Simulation summary

In₂GaAl₃As₆ (P1, triclinic) by r²SCAN => lattice parameter a 4.106 angstrom, unit-cell parameter b 8.222 angstrom, unit cell dimension c 9.200 angstrom
Lu₄Hf₃O₁₂ (P1̄, triclinic) by HSE => lattice parameter a 6.244 angstrom, unit-cell parameter b 6.271 angstrom, unit cell dimension c 6.458 angstrom
Ti₂Co₃Sn₂ (R3m, rhombohedral), Fe-for-Co substitution (Fe_Co) (site 2 of 3), 1 in 12 by r²SCAN (remark: doubtful) => lattice parameter a 4.234 angstrom, unit cell dimension c 20.56 angstrom, average nearest-neighbor distance at the 11-coordinate dopant site 2.697 angstrom, relative change in mean atomic volume 0.318 %
MgCu₂In₂S₅ (Cm, monoclinic) by r²SCAN => lattice parameter a 20.48 angstrom, unit-cell parameter b 3.954 angstrom, unit cell dimension c 5.508 angstrom, ρ_calc 4.183 g/cm^3, ⟨d_NN⟩ 2.352 angstrom, ∠(a, c) of the conventional cell 105.5 °
NiCuZnAl (P4mm, tetragonal), Sn-for-Al substitution (Sn_Al), 1 in 8 by r²SCAN => lattice parameter a 2.928 angstrom, unit cell dimension c 5.786 angstrom, average nearest-neighbor distance at the 14-coordinate dopant site 2.747 angstrom, relative change in mean atomic volume 2.064 %
D019 MoIr₃ by GGA-PBEsol => lattice parameter a 5.481 angstrom, unit cell dimension c 4.370 angstrom [expt.: a = 5.487, c = 4.385 Å (polycrystal, X-ray powder diffraction)]
AlGe₉Si₂ (P1, triclinic), middle pair by r²SCAN => lattice parameter a 7.948 angstrom, unit-cell parameter b 7.991 angstrom, unit cell dimension c 10.61 angstrom, closest separation of the Al atom pair 3.863 angstrom
Ag₂SiSe₃ (Cm, monoclinic) by r²SCAN => lattice parameter a 7.411 angstrom, unit-cell parameter b 12.08 angstrom, unit cell dimension c 3.882 angstrom, ρ_calc 5.395 g/cm^3, ⟨d_NN⟩ 2.399 angstrom, mean interatomic distance between selenium and its 4 nearest neighbouring atoms 2.543 angstrom
MgGa₂ (I4/mmm, tetragonal), Zn-for-Mg substitution (Zn_Mg), 1 in 9 by r²SCAN => lattice parameter a 3.011 angstrom, unit cell dimension c 11.99 angstrom, average nearest-neighbor distance at the 12-coordinate dopant site 2.933 angstrom, relative change in mean atomic volume -1.110 %
B2 PdAl (Pm3̄m, cubic), Na-for-Pd substitution (Na_Pd), 1 in 16 by r²SCAN => lattice parameter a 3.067 angstrom, average nearest-neighbor distance at the 8-coordinate dopant site 2.761 angstrom, relative change in mean atomic volume 1.469 %
ZrFe₂ (I4₁/amd, tetragonal), Sc-for-Zr substitution (Sc_Zr), under -1.5% of biaxial strain in the (001) plane, 1 in 8 by GGA-PBEsol => lattice parameter a 4.818 angstrom, unit cell dimension c 7.016 angstrom, average nearest-neighbor distance at the 16-coordinate dopant site 2.878 angstrom, relative change in mean atomic volume -0.257 %
magnetite (Fe3O4) (Fd-3m), Pb substituting for Fe (4-fold site), 16.7% Pb by r²SCAN => lattice parameter a 8.690 angstrom, average nearest-neighbor distance at the 4-coordinate dopant site 2.169 angstrom, relative change in mean atomic volume 8.727 %
YbMgSn (P31m, trigonal), Ga-for-Sn substitution (Ga_Sn) (next to 3 Mg and 6 Yb), 1 in 9 by r²SCAN (remark: doubtful) => lattice parameter a 7.562 angstrom, unit cell dimension c 4.632 angstrom, average nearest-neighbor distance at the 9-coordinate dopant site 3.045 angstrom
InB4Sb5 (Cm) by GGA-PBEsol => lattice parameter a 6.658 angstrom, unit-cell parameter b 19.65 angstrom, unit cell dimension c 3.770 angstrom
LaPd₆Si₄ (P6̄m2, hexagonal) by r²SCAN => lattice parameter a 7.076 angstrom, unit cell dimension c 3.998 angstrom
Zr₃Pd₂Al (P4/mmm, tetragonal) by GGA-PBEsol => lattice parameter a 2.994 angstrom, unit cell dimension c 12.02 angstrom, ρ_calc 7.916 g/cm^3, ⟨d_NN⟩ 2.903 angstrom, closest atom–atom distance 2.888 angstrom
In₃GaSe₄ (P6̄m2, hexagonal), Sb-for-Se substitution (Sb_Se) (site 1 of 4), 1 in 24 by r²SCAN+D3(BJ) => lattice parameter a 3.975 angstrom, unit cell dimension c 33.31 angstrom, average nearest-neighbor distance at the 3-coordinate dopant site 2.614 angstrom, relative change in mean atomic volume 0.556 %
Sc₂Zr₂BiAs (I4mm, tetragonal), P-for-Bi substitution (P_Bi), 1 in 5 by r²SCAN => lattice parameter a 4.062 angstrom, unit cell dimension c 15.63 angstrom, average nearest-neighbor distance at the 9-coordinate dopant site 2.828 angstrom, relative change in mean atomic volume -2.536 %
Zr₆NbMoC₈ (C2/m, monoclinic) by r²SCAN => lattice parameter a 5.672 angstrom, unit-cell parameter b 3.275 angstrom, unit cell dimension c 21.48 angstrom
Au₂Cu₁₃ (P1̄, triclinic), Cd-for-Au substitution (Cd_Au), 1 in 4 by r²SCAN => lattice parameter a 5.768 angstrom, unit-cell parameter b 5.838 angstrom, unit cell dimension c 6.376 angstrom, average nearest-neighbor distance at the 12-coordinate dopant site 2.659 angstrom, relative change in mean atomic volume 0.412 %
B1 PbS, Ir-for-Pb substitution (Ir_Pb), 12.5% Ir by r²SCAN => lattice parameter a 5.865 angstrom, average nearest-neighbor distance at the 6-coordinate dopant site 2.547 angstrom, relative change in mean atomic volume -5.408 %
hexagonal WN (P6̄m2, hexagonal), F-for-N substitution (F_N), 12.5% F by r²SCAN => lattice parameter a 2.896 angstrom, unit cell dimension c 2.910 angstrom, average nearest-neighbor distance at the 6-coordinate dopant site 2.375 angstrom, relative change in mean atomic volume 3.795 %
Cd₂SeTe (P3m1, trigonal), Mg-for-Cd substitution (Mg_Cd) (next to 1 Se and 3 Te), 1 in 16 by r²SCAN => lattice parameter a 4.485 angstrom, unit cell dimension c 14.63 angstrom, average nearest-neighbor distance at the 4-coordinate dopant site 2.715 angstrom, relative change in mean atomic volume -0.361 %
IrPd₃Al₄ (R3, rhombohedral), Ag-for-Ir substitution (Ag_Ir), 1 in 4 by r²SCAN => lattice parameter a 6.910 angstrom, unit cell dimension c 8.370 angstrom, average nearest-neighbor distance at the 7-coordinate dopant site 2.681 angstrom, relative change in mean atomic volume 0.849 %
TlInF₃ (I4/mmm, tetragonal) by r²SCAN => lattice parameter a 4.294 angstrom, unit cell dimension c 20.16 angstrom, ρ_calc 6.723 g/cm^3, ⟨d_NN⟩ 2.290 angstrom, closest atom–atom distance 2.114 angstrom
Cs₃RbCd₂Pb₂ (Pm, monoclinic), Bi-for-Pb substitution (Bi_Pb) (8-fold site), 1 in 8 by r²SCAN => lattice parameter a 7.274 angstrom, unit-cell parameter b 6.846 angstrom, unit cell dimension c 7.774 angstrom, average nearest-neighbor distance at the 2-coordinate dopant site 2.907 angstrom, relative change in mean atomic volume -0.580 %
GeBi₂Te₄ (R3̄m, rhombohedral), P-for-Bi substitution (P_Bi), 1 in 8 by r²SCAN+rVV10 => lattice parameter a 4.303 angstrom, unit cell dimension c 42.04 angstrom, average nearest-neighbor distance at the 6-coordinate dopant site 3.018 angstrom, relative change in mean atomic volume -1.299 %
Cd₂Zn₂S₃Te (Pm, monoclinic) by r²SCAN => lattice parameter a 6.734 angstrom, unit-cell parameter b 4.114 angstrom, unit cell dimension c 7.091 angstrom
BiSb₃Te₃ (C2/m, monoclinic), Se-for-Te substitution (Se_Te) (next to 3 Bi and 3 Sb), 1 in 18 by r²SCAN+D3(BJ) => lattice parameter a 7.496 angstrom, unit-cell parameter b 4.327 angstrom, unit cell dimension c 28.29 angstrom, average nearest-neighbor distance at the 6-coordinate dopant site 3.117 angstrom, relative change in mean atomic volume -0.608 %
SrPd3Au2 (P6/mmm), La substituting for Sr, 1 in 6 by r²SCAN => lattice parameter a 5.517 angstrom, unit cell dimension c 4.468 angstrom, average nearest-neighbor distance at the 18-coordinate dopant site 3.416 angstrom, relative change in mean atomic volume -0.159 %
1T-TiSe₂ (P3̄m1, trigonal), Co-for-Ti substitution (Co_Ti), 1 in 9 by r²SCAN+rVV10 => lattice parameter a 3.515 angstrom, unit cell dimension c 6.067 angstrom, average nearest-neighbor distance at the 6-coordinate dopant site 2.441 angstrom, relative change in mean atomic volume -1.801 %
CaZnSbH (R3m, rhombohedral) by HSE => lattice parameter a 4.342 angstrom, unit cell dimension c 15.84 angstrom, ρ_calc 4.396 g/cm^3, ⟨d_NN⟩ 2.159 angstrom, closest atom–atom distance 1.697 angstrom